Simulation summary

According to DFT-HSE06, CuHgMn$_2$O$_6$ [P-1] (temperature: 300, grain: 20) (remark: without scattering by spins) has a highest principal lattice thermal conductivity at 300 K from the Peierls–Boltzmann equation with the HSE06 hybrid functional of 4.21 W/(m·K), an orientation-averaged phonon thermal conductivity at 300 K excluding phonon-isotope scattering (BTE with the HSE06 hybrid functional) of 3.42 W/(m·K), a κ$_{lat}$ (a axis, 300 K, HSE06 BTE) of 3.99 W/(m·K), a κ$_L$ along b at 300 K (BTE, HSE06) of 4.14 W/(m·K) and a c-axis κ$_l$ at T = 300 K obtained by solving the BTE at the HSE06 level of 2.18 W/(m·K). At the strained cells' stresses (r²SCAN) level, ordered Sr$_{0.5}$Ca$_{0.5}$O$_2$ [C2] shows a P-wave modulus (AMSET input) of 138 GPa. According to DFT-r2SCAN, the (001) double perovskite Sr$_2$CaReO$_6$ surface has a surface energy σ of 1.04 J/m2. According to Boltzmann equation in r²SCAN+D4, with Se's mass set to 127.6, GeSeS [P2$_1$/c] (temperature: 300, mass of: Se, mass: 127.6) has a coherence fraction κ$_C$/(κ$_P$ + κ$_C$) at 300 K from r2SCAN BTE calculations with one element's mass modified of 3.00 %, a four-phonon scattering fraction for heat-carrying modes at 300 K from the Boltzmann transport equation with r2SCAN and an altered atomic mass for one element of 15.0 %, a phonon MFP at 50% κ$_L$ accumulation at 300 K from the r2SCAN BTE with the atomic mass of one element modified of 27.6 nm, a r2SCAN phonon thermal conductivity in the a direction at 300 K from Boltzmann transport theory with one element's mass artificially altered of 0.88 W/(m·K), a κ$_L$ along b at 300 K (r2SCAN, phonon BTE, modified mass for one element) of 2.04 W/(m·K) and a c-axis lattice thermal conductivity at 300 K from the Boltzmann transport equation in r2SCAN with the atomic mass of one element altered of 3.62 W/(m·K). At the DFT-r2SCAN level, Y3InSe6 [R3] shows a volume of 28.1 Å³/atom. According to DFT-r2SCAN, the (10-11) Nb$_5$Ge$_3$C surface [P6$_3$/mcm] has a surface energy σ of 2.13 J/m2. According to DFT-r2SCAN, Pm$_3$Tm [P6$_3$/mmc] (remark: 4f moments left out) has a magnetic moment of 0.00 μ_B/atom. At the DFT-r2SCAN level, KScW$_2$O$_8$ [C2/m] shows a computed Kane parameter E$_p$ for the transition across the lowest direct bandgap of 0.07 eV. At the TASK level, Ca$_2$CeO$_4$ [Pbam] shows a computed difference between the minimum direct gap and the fundamental gap with the TASK functional of 0.04 eV. According to DFT-r2SCAN, Ag$_2$ZnSiO$_4$ [Pc] has a rigidity modulus of 18 GPa and an E-modulus of 52 GPa. According to r²SCAN+rVV10, Ca$_3$PbSe$_4$ [Pm-3m] has a lattice thermal conductivity along the a axis at 300 K from the Boltzmann transport equation with r2SCAN of 7.34 W/(m·K), a lattice contribution to the thermal conductivity along b at 300 K (Boltzmann transport, r2SCAN meta-GGA) of 7.34 W/(m·K), a phonon thermal conductivity along the c axis at 300 K from r2SCAN Boltzmann transport calculations of 7.34 W/(m·K), a cutoff MFP giving half of the total lattice thermal conductivity at 300 K by the BTE with the r2SCAN meta-GGA of 35.9 nm, an isotopically pure average lattice thermal conductivity at 300 K (r2SCAN, BTE) of 7.53 W/(m·K) and a r2SCAN BTE 4ph share of heat-carrying phonon scattering at T = 300 K of 13.0 %. According to HSEsol, orthorhombic Ag₂CuPTe₄ [Pmn2₁, orthorhombic] has an E$_f$ of -0.04 eV/atom. According to a thermal average over PBEsol's bands (fitted to HSE06's, with spin-orbit coupling), Mg$_2$CdSe$_3$ [Cc] has a hole transport effective mass m*$_σ$ from HSE06 bands of 1.155 mₑ. According to r²SCAN+rVV10, Tl$_2$Hg$_3$Se$_4$ [C2/c] has a volume of 27.9 Å³/atom. Experimentally, Tl2Hg3Se4 (C2/c) has a volume of 27.26 Å³/atom (293 K, diffraction). At the r²SCAN+rVV10 level, rock salt YS shows a volume of 20.9 Å³/atom. When YS (Fm-3m) is measured, the volume is 20.65 Å³/atom (diffraction). According to DFT-r2SCAN, Pb$_2$TiO$_4$ [P4$_2$/mbc] has a volume of 16.2 Å³/atom.